Calculated properties

| Crystal | Symmetry | Case | Method | Remark | Result | measured |
|---|---|---|---|---|---|---|
| Fe3Co3PtNi5 | Pm | - | EAM (force field) | - | wavenumber of the lowest-lying optical phonon at the Brillouin zone centre (negative if imaginary) 64.38 cm-1 | - |
| HfNbN2 | Cm | +2% biaxial strain in the (001) plane, other dimensions held | DFT (r2SCAN) | - | theoretical E_g 0.0 eV | - |
| PbGa | P6_3/mmc, #194 | - | PET-OMat-S (machine-learned potential) | - | atomic volume 27 Å^3/atom | - |
| ZnMnO3 | R32, #155 | (0001)-plane biaxial strain: -3% | DFT (LDA) | - | largest single-site spin moment (m_max) 2.443 μ_B | - |
| Ca4NaAsO3 | P-6m2, #187 | - | DFT (PBE) | - | effective mass of electrons 0.33 m₀ | - |
| CuIr | P6_3/mmc, #194 | - | DFT (PBEsol) | - | wavenumber of the lowest-lying optical phonon at the Brillouin zone centre (negative if imaginary) 52.23 cm-1 | - |
| AgLi2SbBr6 | Fm-3m, #225 | - | DFT (PBEsol) | - | effective mass of electrons 0.26 m₀ | - |
| tetragonal Ruddlesden-Popper Hf2Sr3O7 | - | - | LAK | - | effective mass of electrons 0.54 m₀ | - |
| Lu2Y2La2O9 | P3m1, #156 | - | DFT (LDA) | - | theoretical E_g 3.5 eV | - |
| PdCo3Fe4 | P4/mmm, #123 | P4/mmm site ordering, fraction of unlike pairs = 50% | SevenNet-l3i5 (machine-learned potential) | - | atomic volume 12 Å^3/atom | - |
| AlGa2P3 | Cm, #8 | - | DFT (PBEsol) | - | configurational energy (Imm2 ordering taken as zero) -0.217 meV per atom | - |
| MoSSe | P-6m2, #187 | - | DFT (PBE) | - | theoretical lowest direct band-gap energy E_dir 0.826 eV | - |
| WMo2C3 | P-6m2 | at 3 GPa | DFT (r2SCAN) | - | wavenumber of the lowest-lying optical phonon at the Brillouin zone centre (negative if imaginary) 169.2 cm-1 | - |
| reidite (zirconium silicate) | I4_1/a, #88 | (100)-plane biaxial strain: -2% | PET-OMAD-S (machine-learned potential) | - | atomic volume 10 Å^3/atom | unstrained ZrSiO4 (I41/a): volume = 9.81 Å³/atom (diffraction) |
| Ti5C2N3 | R-3m, #166 | - | SCAN | - | D(E) averaged from about 0.2 eV below to about 0.2 eV above E_F 0.318 states/eV per atom | - |
| TiHfPb2O6 | Fm-3m, #225 | - | r2SCANh | - | theoretical lowest direct band-gap energy E_dir 3.772 eV | - |
| Ti3C2Si | P6_3/mmc, #194 | (0001)-plane biaxial strain: +0.8% | DFT (PBEsol) | - | atomic volume 12 Å^3/atom | unstrained Ti3C2Si (P63/mmc): volume = 11.96 Å³/atom (diffraction) |
| B2NAs | R3m, #160 | - | PET-MAD-S 1.6 (machine-learned potential) | - | atomic volume 10 Å^3/atom | - |
| NbHfBa2O6 | P4/mmm, #123 | - | LAK | - | D(E) averaged from about 0.2 eV below to about 0.2 eV above E_F 0.238 states/eV per atom | - |
| LiInS2 | Pna21 | +2.25% shear strain between [100] and [010] | PBE+D3(BJ) | - | theoretical E_g 2.2 eV | unstrained LiInS2 (Pna21): band gap = 3.57 eV (298 K) |
| MoNb | Cmmm, #65 | - | DFT (PBE) | - | atomic volume 17 Å^3/atom | - |
| NiPtCoFe | Pmmm, #47 | - | DFT (PBEsol) | - | total magnetic moment per atom 1.4 μB per atom | Fe0.25Co0.25Ni0.25Pt0.25 (alloy, Fm-3m): saturation moment per atom = 1.464 μB (magnetization isotherm at 50 K) |
| Ga3PAs2 | Cm, #8 | [001] axis strained uniaxially by -2.4% | rev-vdW-DF2 | - | theoretical lowest direct band-gap energy E_dir 0.475 eV | - |
| zinc-blende gallium bismuthide | - | - | AM05 | - | theoretical E_g 0.0 eV | - |
| PtSnSe4 | - | isolated sheet, in-plane strain: +2.4%, biaxial | DFT (PBEsol) | - | EA 4.7 eV | - |
| antiperovskite GaFe3C | - | - | PET-OMat-S (machine-learned potential) | - | longitudinal wave velocity of the polycrystalline aggregate 6.705 km/s; v_t (polycrystal) 3.840 km/s; Debye characteristic temperature from elastic data 580.9 K | - |
| cubic gallium nitride | - | - | DFT (PBEsol) | - | K_0 188 GPa | GaN (wurtzite, P63mc): bulk modulus = 210 GPa (Brillouin scattering) |
| WB2 | R-3m | - | revPBE | - | D(E) averaged from about 0.2 eV below to about 0.2 eV above E_F 0.297 states/eV per atom | - |
| KHF2 (potassium bifluoride) | I4/mcm, #140 | - | DFT (LDA) | doubtful | hole effective mass m_h* harmonically averaged over directions 4.431 m₀ | - |
| cristobalite-type aluminum phosphate | I-4, #82 | - | MACE-MPA-0 (machine-learned potential) | - | atomic volume 16 Å^3/atom | AlPO4 (P3121): volume = 12.86 Å³/atom (diffraction) |
| ZrO2 | P42/nmc | - | DFT (PBE) | - | wavenumber of the lowest-lying optical phonon at the Brillouin zone centre (negative if imaginary) 72.33 cm-1 | - |
| NbW3S8 | Cm | -3% uniaxial strain along [010] | DFT (LDA) | - | theoretical E_g 0.0 eV | - |